Simulation summary

We ran GW (G₀W₀@PBE) on antifluorite Mg$_2$Ge and found that its computed band gap E$_g$ is 0.53 eV. In the lab, it shows a band gap of 0.54 eV (polycrystal).